Calculated properties

Crystal, Space group, Case, Functional, Volume per atom [A^3/atom], lab value
Cd₂Ge₃O₈, "C2/m, monoclinic", -2.4% axial strain in the [100] direction, GGA-PBEsol, 11.3, -
LaAu₂, "Cmmm, orthorhombic", -, r²SCAN, 24.2, -
Ti₂NbMn₃, "P4/mmm, tetragonal", -, PET-OMat-S (machine-learned potential), 13.7, -
Au₂Cu, "Fmmm, orthorhombic", "ordered, space group I4/mmm", r²SCAN, 15.6, -
Mg₂NiS₄, "Imma, orthorhombic", -, BEEF-vdW, 19.5, -
Mg₂Mn₃S₂Te₃, "R3m, rhombohedral", -, GGA-PBEsol, 27.2, -
rock-salt AgF, -, -, PET-MAD-S 1.6 (machine-learned potential), 14.9, volume = 14.89 Å³/atom (diffraction)
InF3, R-3c, -1.5% biaxial strain in the (0001) plane, GGA-PBEsol, 14.7, unstrained InF3 (R-3c): volume = 15.19 Å³/atom (diffraction)
Mg₂CdZnTe₄, "I-42m, tetragonal", under biaxial strain of +2% in the (001) plane, HSE, 33.3, -
gamma-MoC, -, -, PET-OMAD-S (machine-learned potential), 10.2, -
LiZrRhPb, "F-43m, cubic", -, PET-OMat-S (machine-learned potential), 17.7, -
HfAlGe, Cmcm, -1.5% biaxial strain in the (001) plane, GGA-PBEsol, 17.2, -